DFT results

We ran GGA-PBE on NaTiSi2O6 [C2/c] (+1.5% uniaxial strain along [100]) and found that its longest distance from Ti to its first shell of neighbours is 2.129 Å and its mean transverse strain is -0.369 %. When PdNi [P-6m2] is calculated with EAM (force field), the volume is 13.3 Å³/atom. Experimentally, PbI2 (P63mc) has a band gap of 2.49 eV (nanostructure, 27 nm, 4 K, band-edge exciton photoluminescence peak wavelength). We ran GLLB-SC on 4H-PbI2 and found that its calculated band gap is 3.70 eV. We ran GGA-PBEsol on Sr3Zr2TiO9 [Cmmm] (+2.25% shear strain between [010] and [100]) and found that its calculated smallest direct gap is 2.866 eV. We ran rSCAN on HfZr2VN4 [Pmm2] and found that its net magnetic moment is 0.26 μB/atom. When Rb2TiF6 [P-3m1] is calculated with AM05, the calculated smallest direct gap is 4.911 eV. We ran rSCAN on ordered WSi1.5Ge0.5 [Amm2] and found that its density of states within about 0.2 eV of the Fermi level is 0.084 states/eV per atom. We ran GGA-PBE on HgMg2SeTe2 [I-4m2] and found that its lowest optical phonon at the zone centre (negative if imaginary) is 28.46 cm⁻¹.